DFT results

triclinic Tl2MgSeSTe2 (#1); HSE06 hybrid DFT; calculated minimum direct band gap: 1.046 eV
tetragonal ordered Ba0.75Ca0.25Se (#123); r2SCAN+D3(BJ); calculated minimum direct band gap: 2.303 eV
tetragonal SiC (#136), (001) plane strained biaxially by +1.6%, remaining dimensions unchanged; r2SCAN meta-GGA; calculated minimum direct band gap: 3.499 eV; vs experiment: unstrained SiC (3C, F-43m): smallest direct gap 6.0 eV (298 K)
YGa2AlN4 (I-4); DD-RSH-CAM; calculated minimum direct band gap: 4.171 eV
CuAlGaS3Br (Cm); HISS; calculated minimum direct band gap: 3.076 eV
rhombohedral Y2CS (#160), (11-20) plane strained biaxially by -2.25%, remaining dimensions unchanged; PBEsol0; calculated minimum direct band gap: 1.583 eV
tetragonal Cd2Hg2Se3Te (#115); B1WC; calculated minimum direct band gap: 0.376 eV
TiSiC2 (P63mc), at 5 GPa; DFT-LDA; calculated minimum direct band gap: 0.959 eV
tetragonal K2Fr2OI2 (#139); DFT (PBEsol); calculated minimum direct band gap: 1.283 eV
rhombohedral ordered GeSe0.5Te0.5 (#160), +1.5% [1-100] uniaxial strain; r2SCAN0; calculated minimum direct band gap: 2.009 eV
tetragonal CdPb4TeSe4 (#87); HSE06 hybrid DFT; calculated minimum direct band gap: 1.351 eV
triclinic TlScLi2S2Se2 (#1), -2.25% [010] uniaxial strain; DD-r2SCANH; calculated minimum direct band gap: 3.311 eV
rhombohedral AlGa2BP4 (#160); HSE12s; calculated minimum direct band gap: 1.656 eV
monoclinic SnMg3CaN4 (#8); DD-r2SCANH; calculated minimum direct band gap: 2.509 eV
rhombohedral ordered Mg0.5Cd0.5S (#160), +1% axial strain along [0001] at fixed cross-section; revTPSS; calculated minimum direct band gap: 1.976 eV
ilmenite TiMgO3, (11-20) plane strained biaxially by +2%; r2SCAN meta-GGA; calculated minimum direct band gap: 3.946 eV; vs experiment: unstrained TiMgO3 (R-3): band gap 3.7 eV (298 K)
AgBC4N4 (P-43m); RS-DDH; calculated minimum direct band gap: 8.176 eV
CdZn2S2Se (Cmc21); HSE06 hybrid DFT; calculated minimum direct band gap: 2.617 eV
rhombohedral Zn3CdBe3Te7 (#160); DFT-LDA; calculated minimum direct band gap: 1.207 eV
orthorhombic ZnBaOSe (#63); HSE06 hybrid DFT; calculated minimum direct band gap: 3.015 eV
tetragonal TlCs4Cl5 (#79), -2.4% [100] uniaxial strain; N12-SX; calculated minimum direct band gap: 5.258 eV
zircon-type ScVO4 (I41/amd), at 8 GPa; HISS; calculated minimum direct band gap: 5.122 eV; vs experiment: ScVO4 (I41/amd) at ambient pressure: optical gap 3.49 eV (77 K, lowest band of the luminescence excitation spectrum)
rhombohedral ZnHg2Mg2Te5 (#160); DD-r2SCANH; calculated minimum direct band gap: 1.271 eV
ZnWO4 (P2/c), -1.2% uniaxial strain along [001]; GW (G0W0 from HSE06); calculated minimum direct band gap: 4.961 eV